Calculated properties

Task: estimate the r2SCANh result for monoclinic CuFeO(PO₄) (C2/c, monoclinic).
Answer: formation energy -1.86 eV/atom

Task: estimate the r²SCAN result for MnHfO3 (R3c).
Answer: formation energy -3.01 eV/atom

Q: What does r²SCAN give for monoclinic CsCuMnF₆ (C2/c, monoclinic)?
A: The formation energy is -2.62 eV/atom.

Q: What does r²SCAN give for tetragonal GdNiP (I4₁md, tetragonal)?
A: The formation energy is -1.28 eV/atom.

Task: estimate the r²SCAN result for tetragonal UAlSi (I4₁md, tetragonal).
Answer: formation energy -0.37 eV/atom

Task: estimate the r²SCAN result for monoclinic ScHf₃Ni₂Si₄ (Cm, monoclinic).
Answer: formation energy -0.91 eV/atom

Task: estimate the r²SCAN result for orthorhombic EuCu₂ (Imma, orthorhombic).
Answer: formation energy -0.11 eV/atom

Measurements on Li2C2O4 (P21/c) find a formation enthalpy of -1375 kJ/mol, or -1.782 eV/atom (powder, 298.15 K, solution calorimetry).
Q: What does r²SCAN give for monoclinic Li₂C₂O₄ (P2₁/c, monoclinic)?
A: The formation energy is -1.72 eV/atom.

Task: estimate the r2SCANh result for delafossite CuGaO2 (R-3m).
Answer: formation energy -1.54 eV/atom

Q: What does r²SCAN give for monoclinic Cs₂Zn₃N₂S (C2, monoclinic)?
A: The formation energy is -0.37 eV/atom.

Task: estimate the r²SCAN result for rhombohedral BaLaFe₇ (R3̄m, rhombohedral).
Answer: formation energy 0.36 eV/atom

Q: What does r²SCAN give for tetragonal LaNi₄Sn₂ (I4/mcm, tetragonal)?
A: The formation energy is -0.40 eV/atom.

Q: What does r²SCAN give for tetragonal Na₃CaCoFe₃O₈ (P4̄, tetragonal)?
A: The formation energy is -1.84 eV/atom.

Q: What does rev-vdW-DF2 give for rhombohedral SrIF (R3̄m, rhombohedral)?
A: The formation energy is -2.84 eV/atom.

Q: What does r²SCAN give for cubic CsGaF₃ (Fm3̄m, cubic)?
A: The formation energy is -2.76 eV/atom.

Task: estimate the r2SCAN+rVV10 result for orthorhombic Be₂PI (Pmmn, orthorhombic).
Answer: formation energy -0.39 eV/atom

Q: What does r2SCAN+U give for orthorhombic La₂CoO₄?
A: The formation energy is -3.03 eV/atom.

In experiments on MgTiO3 (R-3), the formation enthalpy is -1573 kJ/mol (geikielite, rhombohedral, 298 K).
Q: What does r2SCAN+rVV10 give for ilmenite-type MgTiO₃?
A: The formation energy is -3.29 eV/atom.

Q: What does r2SCANh give for hexagonal CaZnOS (P6₃mc, hexagonal)?
A: The formation energy is -2.09 eV/atom.

Q: What does r²SCAN give for trigonal BaHg₂Bi₂ (P3̄m1, trigonal)?
A: The formation energy is -0.40 eV/atom.

Task: estimate the GGA-PBE result for orthorhombic HoRuGe (Pnma, orthorhombic).
Answer: formation energy -0.71 eV/atom

Task: estimate the GGA-PBE result for Li3SmBi2 (P-3m1).
Answer: formation energy -0.70 eV/atom

Q: What does r2SCAN+D4 give for triclinic C₄H₄N₂Br₂ (P1̄, triclinic)?
A: The formation energy is 0.03 eV/atom.

Q: What does r2SCAN+U give for PrNiO₃ perovskite (Pnma, orthorhombic)?
A: The formation energy is -2.42 eV/atom.

Task: estimate the r2SCAN+U+rVV10 result for tetragonal NH₄VCl₄ (I4₁/a, tetragonal).
Answer: formation energy -0.97 eV/atom

Task: estimate the GGA-PBE result for U3Ir3Sb4 (I-43d).
Answer: formation energy -0.47 eV/atom

Q: What does r2SCAN+rVV10 give for TlAuI2 (I4/mcm)?
A: The formation energy is -0.35 eV/atom.

Q: What does GGA-PBE give for rhombohedral PrZr₃F₁₅ (R3m, rhombohedral)?
A: The formation energy is -3.79 eV/atom.

Task: estimate the GGA-PBE result for Li3Al (Cmcm) (no spin).
Answer: formation energy -0.12 eV/atom

Q: What does r²SCAN give for LaPd2As2 (P4/nmm)?
A: The formation energy is -1.01 eV/atom.

Task: estimate the r²SCAN result for trigonal LiSrYF₆ (P3, trigonal).
Answer: formation energy -4.08 eV/atom

Q: What does r²SCAN give for orthorhombic BaMnF₄ (Cmc2₁, orthorhombic)?
A: The formation energy is -3.54 eV/atom.